Simulation summary

MnGa [Cmcm], shear strain of +3.6% between the [100] and [010] directions by HISS -> calculated band gap 0.00 eV
Pb3Zn3Te5Se [Cm] by rVV10 -> calculated band gap 0.42 eV
Cs3AuC4N4 [R3c] by vdW-DF-C09 -> calculated band gap 4.08 eV
B-type Sc2O3 [C2/m], +0.75% uniaxial strain along [001] by HISS -> calculated band gap 6.07 eV [observed: unstrained Sc2O3 (Ia-3): band gap = 6.0 eV (approximate)]
Ga3PSb2 [Imm2] by PBE0-1/3+SOC -> calculated band gap 1.91 eV
ZrV3C4 [Pm-3m] by DFT (PBEsol) -> calculated band gap 0.00 eV
Y2AlSi2 [Immm], under biaxial strain of -1% in the (001) plane by HISS -> calculated band gap 0.00 eV
Y2TeSeF2 [C2/m] by DFT (r2SCAN) -> calculated band gap 1.23 eV
MgHgSi2Sb4 [I-4] by MN15-L -> calculated band gap 0.78 eV
Sc2Pd2LiAu [Amm2] by HSE12s -> calculated band gap 0.00 eV
MgPd2Zn3 [P6/mmm] by hybrid DFT (HSE06) -> calculated band gap 0.00 eV
SrAu2Ga [R-3m] by HISS -> calculated band gap 0.00 eV
L12 MnZn3 by OFR2 (remark: not the ground state) -> calculated band gap 0.00 eV
TaMoSi4C6 [P3m1] by hybrid DFT (HSE06) -> calculated band gap 0.00 eV
KSnP [R3m] by HLE17 -> calculated band gap 1.35 eV
Zr2Ni2AlSb [I-42d] by hybrid DFT (HSE06) -> calculated band gap 0.71 eV
BaAuInGe2 [I-4m2], on the lattice of BaAuAgGe2 by hybrid DFT (HSE06) -> calculated band gap 0.00 eV
calcium nitride fluoride (Ca2NF) [I41/amd] by SCAN -> calculated band gap 2.15 eV
Sc2SeS [R3m] by AM05 -> calculated band gap 0.00 eV
Rb4RuO4 [C2/m], +3.38% shear strain between [100] and [010] by WC -> calculated band gap 0.20 eV
Mg6Si2N [Fm-3m] by DFT (r2SCAN) -> calculated band gap 0.00 eV
YTaN2O [Pmc21], on the lattice of LaTaN2O by rSCAN -> calculated band gap 1.75 eV [observed: unstrained YTaN2O (alloy, Pnma): band gap = 2.1 eV (diffuse reflectance)]
In2AlGa3As6 [P1] by r2SCAN+D3(BJ) -> calculated band gap 0.82 eV
Cu5Sn [P2/m] by BEEF-vdW -> calculated band gap 0.00 eV [observed: Cu5Sn (phase not stated): band gap = 0 eV (metallic, no gap)]